formula, space group, system, method, computed band gap [eV], experiment
ScFeC₂, "Amm2, #38", under biaxial strain of -0.8% in the (001) plane, r2SCAN+SOC, 0.00, -
YbRu₃B₂, "P6/mmm, #191", -, GGA-PBEsol, 0.00, -
Nb₂Rh₂GaBi, "I4̄2d, #122", -, HSE12s, 1.07, -
MgI2, -, sheet, MS2, 4.23, -
TiTa₂Nb₄, "C2/m, #12", -, r²SCAN, 0.00, -
HfTiO4, Pm, on the lattice of HfZrO4, GW (G₀W₀@PBE), 3.69, "HfTiO4 (orthorhombic, Pbcn): optical gap 3.42 eV (film, annealed, indirect allowed transition, XPS Hf:Ti 0.38:0.62, optical absorption)"
CePtSi, "I4₁md, #109", under 3 GPa, HSE, 0.00, "CePtSi (I41md) at ambient pressure: band gap 0 eV (a metal, no gap)"
Ta₁₂RhAuSb₂, "Pmm2, #25", -, GGA-PBEsol, 0.00, -
CdZnTiSe₄, "I4̄, #82", -, PBEsol+DMFT, 1.43, -
Sc₂PSbO₈, "Cmmm, #65", -, AM05, 1.10, -
NaHg₂GaS₄, "Ama2, #40", -, HSE, 1.50, -
Ag₂CuAu₂, "I4mm, #107", -, HSE, 0.00, -
Ti₃Pt₂NiSi₃, "Cc, #9", -, HSE, 1.34, -
SiSn, P63mc, -, r2SCAN0, 1.80, -
AsTe, Fm-3m, +1% uniaxial strain along [001], HSE, 0.00, -
In₂AsSb, "Ima2, #46", -, HSE, 0.00, "InAs0.50Sb0.50 (alloy, zinc blende, F-43m): band gap 0.11 eV (film, 5 K, magneto-infrared transmission)"
BaMgAg2Nb2O8, P-3, -, GGA-PBEsol, 2.38, -
PuIr3B2, P6/mmm, "+2.4% biaxial strain in the (0001) plane, other dimensions held", r2SCAN+SOC, 0.00, -
C₁₀H₁₀Cl₄N₂Pt, "C2/m, #12", under 1 GPa, WC, 0.81, -
RuRhFe2P4, Pm, -, GGA-PBEsol, 0.00, -
LuNiGa₂, "Cmcm, #63", -, LDA, 0.00, -
Sr₂CuO₂I, "R3̄m, #166", under biaxial strain of -2.4% in the (0001) plane, sX-LDA, 3.49, -
Si₂SO₃, "C2, #5", "C2 ordered phase, 38% dissimilar pairs", GW (G₀W₀@HSE06), 7.56, -
HfGeTe₄, "Cmc2₁, #36", under 1.5 GPa, HSE, 0.67, HfGeTe4 (Cmc21) at ambient pressure: band gap 0.6 eV (UV-vis-NIR absorption)
rutile GeO2, P42/mnm, +1% uniaxial strain along [100], r²SCAN, 2.40, "unstrained GeO2 (rutile, P42/mnm): band gap 4.68 eV"
Rb₃SiH₇, "P4/mbm, #127", lattice parameters set to K₃SiH₇ values, HSE06@PBE, 3.86, -
Ag13In3, Amm2, -, HSE, 0.00, -
CrTi₂NbN₄, "Cm, #8", magnetic configuration: parallel, BLYP, 0.00, -
Ca₂GeSe₄, "Cmmm, #65", lattice parameters set to Ca₂SnSe₄ values, HSEsol, 0.43, -
C₆H₈O₄, "P1, #1", under biaxial strain of +3.6% in the (010) plane, LDA, 3.26, -
KLaHf2O6, Amm2, -, HSE06@PBE, 5.48, -
Sc₃TeS₂, "P3̄m1, #164", under 1 GPa, rev-vdW-DF2, 0.00, -